DFT results

Calculations on a (100)-oriented surface of FePd2Cu in I4/mmm, No. 139 (slab thickness = 5.8 Å) with TASK yield a net magnetic moment μ of 1.05 Bohr magnetons per atom. Calculations on Mg2ZrTiO6 in R3, No. 146 with TPSS yield an effective mass of electrons of 4.52 m0. With HISS, we obtain for a (11-20)-oriented surface of YAgSe2 in P-3m1, No. 164 (slab thickness = 16.1 Å) (remark: doubtful: it includes the strain energy of another functional's geometry) a surface energy σ of 0.65 J/m^2. Calculations on a (11-20)-oriented surface of ZrNb2WN4 in P3m1, No. 156 (slab thickness = 4.5 Å) with optPBE-vdW yield a density of states within about 0.2 eV of the Fermi energy of 0.670 states/eV per atom. With r2SCAN, we obtain for a neutral Pt vacancy in PtAg5 in P4/mmm (24-atom cell, Pt-rich) a formation energy E_f of 0.83 eV. With rVV10, we obtain for a neutral interstitial lithium atom in BSF in Amm2, No. 38 (24-site supercell, all Δμ = 0 relative to the elemental phases) a formation energy E_f of -0.54 eV. Calculations on MgCd2ZnTe2S2 in Cmm2, No. 35 with SCAN+rVV10 yield a V/N of 27.3 Å³ per atom. With HSE06, we obtain for a (11-20)-oriented surface of CrIr in P-6m2, No. 187 (slab thickness = 9.3 Å) an electron work function of 4.71 eV. Calculations on a (110)-oriented surface of V3AsN in Cmcm, No. 63 (slab thickness = 5.9 Å) with r2SCAN yield an average nearest-neighbor distance ⟨d_NN⟩ of 1.997 angstrom, a vertical distance between the film's topmost and bottommost nuclei of 5.290 angstrom and a shortest interatomic distance d_min of 1.846 angstrom. Calculations on ordered PtSe1.5Te0.5 in P3m1, No. 156 with LDA yield a density of states within about 0.4 eV of the Fermi energy of 0.319 states/eV per atom. Calculations on K2NH5 in Cm, No. 8 with LDA yield a formation energy per atom of -0.40 eV per atom. With PET-OMat-S (machine-learned potential), we obtain for mercury at the zinc position (next to 12 Zn) in VZn7 in Fm-3m, No. 225 (1 out of 28) a substitution energy of 0.76 eV. With PBEsol, we obtain for In3Ga2P2Sb3 in R3m, No. 160 a calculated bandgap energy of 0.00 eV. With HSE06, we obtain for a (100)-oriented surface of ordered Hf0.4Zr0.6C in C2/m, No. 12 (slab thickness = 9.5 Å) a calculated bandgap energy of 0.00 eV. Calculations on B substituting for Si (site 4 of 5) in Ge2Si5C in Cm (1 in 30) with LDA yield a density of states within about 0.4 eV of the Fermi energy of 0.107 states/eV per atom. Calculations on KBiO2 in C2/c, No. 15 with HSE06 yield a unit cell dimension a of 7.905 angstrom, a lattice constant b of 8.215 angstrom, a lattice constant c of 5.960 angstrom, a density of 5.889 g/cm3, an average nearest-neighbor distance ⟨d_NN⟩ of 2.228 angstrom and a conventional unit cell angle β of 125.3 °. Measurements on it find a = 7.831, b = 7.909, c = 5.969 Å (single crystal, single-crystal diffraction, on the paper's own axes). Calculations on CuGaGe in F-43m, No. 216 with r2SCAN yield a unit cell dimension a of 5.804 angstrom, a density of 6.996 g/cm3, an average nearest-neighbor distance ⟨d_NN⟩ of 2.513 angstrom and a shortest interatomic distance d_min of 2.513 angstrom. With LDA, we obtain for indium at the magnesium position (site 2 of 2) in ordered Mg0.75Zn0.25O in C2/c, No. 15 (1 out of 12) a calculated largest E_g near the Fermi energy of 2.269 eV and a calculated E_LUMO − E_HOMO of 0.000 eV. Calculations on a neutral sulfur-site vacancy in PtS2 in Fd-3m, No. 227 (24-site supercell) with DD-r2SCANH yield a calculated largest E_g near the Fermi energy of 1.002 eV and a calculated E_LUMO − E_HOMO of 1.002 eV. Measurements on undoped PtS2 (P-3m1) find a band gap of 0.95 eV (layer-type structure). With r2SCAN, we obtain for a (100)-oriented surface of ordered HgSe0.5Te0.5 in P-4m2, No. 115 (slab thickness = 11.2 Å) a surface energy σ of 0.17 J/m^2. Calculations on bromine at the selenium position in ordered CdS0.5Se0.5 in P-4m2, No. 115 (1 out of 8) with LDA (remark: doubtful: it includes the strain energy of another functional's geometry) yield a substitution energy of 0.16 eV. With r2SCAN+rVV10, we obtain for a neutral copper-site vacancy (4-fold site) in MnCu2O5 in C2/m, No. 12 (32-site supercell, all Δμ = 0 relative to the elemental phases) (remark: doubtful: it includes the strain energy of another functional's geometry) a formation energy E_f of 2.16 eV. Calculations on selenium at the tellurium position in a sheet of Li2TeI6 (1 out of 7) with PBEsol yield an electron affinity of 4.46 eV. With HSE06, we obtain for TaNbS4 in I41md a density of states within about 0.4 eV of the Fermi energy of 0.398 states/eV per atom. Calculations on YGe2NbO8 in I-4m2, No. 119 with r2SCAN yield a unit cell dimension a of 6.779 angstrom and a lattice constant c of 6.230 angstrom. With HSEsol, we obtain for vanadium at the tungsten position in WSi4C5 in R3m, No. 160 (1 out of 4) a density of states within about 0.4 eV of the Fermi energy of 0.147 states/eV per atom. With PBEsol, we obtain for the (010) surface of BiAs3Se6 in P21/m (5.7 Å film) a calculated E_g^dir of 0.563 eV. Calculations on Ca8BiSbTe4Br2 in C222 with WC yield a V/N of 30.9 Å³ per atom. Calculations on a neutral In vacancy (site 2 of 2) in InGaAlSb3 in Pm (48-atom cell) with r2SCAN+rVV10 yield a calculated largest E_g near the Fermi energy of 0.412 eV and a calculated E_LUMO − E_HOMO of 0.000 eV. Calculations on Ta3Mo2Rh in P4/mmm, No. 123 with PBEsol yield a density of states within about 0.2 eV of the Fermi energy of 0.673 states/eV per atom, a Hill-averaged shear modulus G_H of 79.76 GPa, a polycrystalline Young's modulus (Hill) of 216.0 GPa, an elastic modulus C11 of 385.8 GPa, an elastic modulus C12 of 200.6 GPa and an elastic modulus C13 of 160.9 GPa. With HISS, we obtain for a (110)-oriented surface of MgHN in Ama2, No. 40 (slab thickness = 7.0 Å) an ionisation energy of 5.70 eV. With r2SCAN+SOC, we obtain for Pd2ZnIn in P4/mmm, No. 123 a density of states within about 0.4 eV of the Fermi energy of 0.366 states/eV per atom.